DFT results

Compound & Symmetry & Case & Functional & Remark & Result & expt. \\
\hline
L12 LaPd3 & Pm-3m & (111) surface, ending in LaPd3 over LaPd3 & DFT (r2SCAN) & - & outward displacement of the outermost La atoms relative to the slab centre 0.15 Å; outward displacement of the outermost Pd atoms relative to the slab centre -0.12 Å & - \\
1T-ZrSe2 & P-3m1 & (0001) surface, ending in Se over Zr, from the bulk band edges & hybrid DFT (HSE06) & - & electron affinity χ 5.12 eV & ZrSe2 (P-3m1): electron affinity = 5.02 eV ((001) face, photoemission threshold minus known band gap) \\
tetragonal EuCuOSe & P4/nmm & (001) surface plane, top layer half a layer of Se, then Eu & DFT (r2SCAN) & - & vacuum work function 5.41 eV & - \\
C15 GdRh$_2$ & - & (100) surface plane, top layer half a layer of Gd, then 2 Rh & DFT (r2SCAN) & - & γ$_{surf}$ 1.84 J m⁻² & - \\
orthorhombic ReAl$_6$ & Cmcm & (110) surface plane, top layer Al, then 2 Al & DFT (r2SCAN) & - & vacuum work function 4.29 eV & - \\
Ca6SnO8 & Fm-3m & self-trapped hole & DFT (r2SCAN) & - & energy gain of the trapped state over the delocalized state 0.58 eV; level energy relative to the VBM (E − E$_{VBM}$) 1.72 eV; lattice distortion energy 1.14 eV & - \\
triclinic C$_2$H$_4$CuN$_8$O$_2$ & P$\bar{1}$ & (010) surface plane, top layer NH, then N, from the bulk band edges & hybrid DFT (HSE06) & - & electron affinity χ 3.91 eV & - \\
monoclinic ZrO$_2$ & P2$_1$/c & hafnium–germanium complex ($\mathrm{Hf_{Zr}}$–$\mathrm{Ge_{Zr}}$) & DFT (r2SCAN) & - & metastable acceptor ionization energy (0/−1) 3.23 eV; metastable (−1/−2) charge transition level above the VBM 2.84 eV & - \\
V3(P2S6)2 & C2 & (001) surface, ending in 3 S over P and V and, on the other side, ending in 3 S over P and 2 V & r2SCAN+rVV10 & - & averaged surface energy E$_{surf}$ 0.16 J m⁻²; energy per unit area to cleave the crystal 19.5 meV/Å²; average of the principal surface stresses (mean of both faces, tension positive) 0.0 N/m & - \\
Y$_x$Ca$_{1-x}$Ge (x = 0.733) & Cmcm & random solid solution & DFT (r2SCAN) & - & ΔH$_{mix}$ 21.9 meV atom⁻¹; regular-solution coefficient of the mixing energy 0.224 eV per shared site; crystal density 5.34 g cm⁻³; unit-cell volume increase over the Vegard value -0.5 % & - \\
rhombohedral TlCd(NO$_2$)$_3$ & R3 & thallium-site vacancy & r2SCAN with HSE06 band edges & further charges may be stable & number of singly occupied orbitals in the 0 charge state 1; number of singly occupied orbitals in the -1 charge state 0.00 & - \\
half-Heusler ZrCoBi & - & (111) surface plane, top layer Bi, then Co & DFT (r2SCAN) & - & vacuum work function 4.49 eV & - \\
4H-SiC & P63mc & Mg on Si's site next to a vacancy of Si & hybrid DFT (HSE06) & Mg_Si–v_Si(+2) can rearrange into a lower defect; Mg_Si–v_Si can rearrange into a lower defect; at or just beyond a band edge in HSE06 & (+2/+1) charge transition level above the VBM 0.00 eV; (+2/+1) charge transition level below the CBM 3.14 eV & - \\
hexagonal NaNbS$_2$ & P6$_3$/mmc & (10$\bar{1}$0) surface plane, top layer S, then NaNb & DFT (r2SCAN) & - & half the trace of the surface stress tensor (tensile positive) 0.4 N/m & - \\
tetragonal ordered Sr$_{0.8}$Ca$_{0.2}$O & I4/m & interstitial hydrogen & r2SCAN with HSE06 band edges & - & (+1/−1) charge transition level above the VBM 3.36 eV; (+1/−1) charge transition level below the CBM 1.53 eV & - \\
rhombohedral Sb$_2$TeSe$_2$ & R3m & antimony-site manganese, crystallographic site 3a located at 0, 0, 0.21 & r2SCAN+rVV10 with HSE06 band edges & further charges may be stable & number of singly occupied orbitals in the -1 charge state 5 & - \\
MoCoB & Pnma & Co and Mo on each other's sites, charge: 0 & DFT (r2SCAN) & - & antisite pair formation energy (nearby sites) 3.13 eV & - \\
orthorhombic Mg$_2$SiO$_4$ & Cmc2$_1$ & magnesium-site lithium, crystallographic site 4a located at 0, 0.36, 0.17 & r2SCAN with HSE06 band edges & further charges may be stable & FWHM at 300 K of the luminescence from electron capture by a centre of charge 0 0.86 eV & - \\
rhombohedral BaTiO$_3$ & - & oxygen interstitial & r2SCAN with HSE06 band edges & further charges may be stable & FWHM at 300 K of the luminescence from electron capture by a centre of charge +1 0.67 eV & - \\
hexagonal La$_3$HfBi$_5$ & P6$_3$/mcm & (0001) surface plane, top layer half a layer of HfBi$_2$, then La$_3$Bi$_3$ & r2SCAN+rVV10 & - & γ$_{surf}$ 1.02 J m⁻² & - \\
CsGdS2 & R-3m & (0001) surface, ending in half a plane of Cs over S & r2SCAN+rVV10 & - & local magnetic moment of the topmost Gd atoms 6.96 μB & - \\
orthorhombic WO$_3$ & P2$_1$2$_1$2$_1$ & (100) surface plane, top layer W, then O, from the bulk band edges & hybrid DFT (HSE06) & - & ionisation energy 9.45 eV & - \\
Al$_x$Ru$_{1-x}$P (x = 0.733) & F$\bar{4}$3m & random solid solution & DFT (r2SCAN) & - & ΔH$_{mix}$ 156.1 meV atom⁻¹; regular-solution coefficient of the mixing energy 1.597 eV per shared site; total spin moment per atom 0.00 μB/atom; crystal density 3.26 g cm⁻³; unit-cell volume increase over the Vegard value 0.7 % & - \\
θ-Al$_2$O$_3$ & - & helium hopping between interstitial positions, q = 0 & RPA+ on r2SCAN's orbitals & this method missed its lab check & E$_m$ along [0 1 0] 0.87 eV & - \\